Calculated properties

Crystal, Symmetry, Functional, Remark, Volume per atom [Å³ per atom], measured
rock-salt SnSe, Fm-3m, PET-OMat-S (machine-learned potential), -, 27.8, volume 27.27 Å³/atom (diffraction)
ordered GaSb0.75P0.25, P-43m, PBE, -, 27.5, -
ordered Ga0.25Al0.75P0.75As0.25, R3m, PET-MAD-S 1.6+D3(BJ) (machine-learned potential), -, 20.7, -
ordered Ga0.8Al0.2Sb0.2As0.8, Cm, MACE-MPA-0 (machine-learned potential), -, 24.7, -
ordered Sn0.5Ge0.5O2, P21/m, MACE-MPA-0+D3(BJ) (machine-learned potential), doubtful, 12.4, -
Ba1 C1 O3, Pnma, PET-OMat-S+D3(BJ) (machine-learned potential), -, 15.6, volume 15.19 Å³/atom (diffraction)
C3 Ta2 Zr1, Immm, PET-OMAD-S (machine-learned potential), -, 11.4, -
ordered BiSbS1.5Te1.5, Cm, PBE+D3(BJ), -, 28.6, -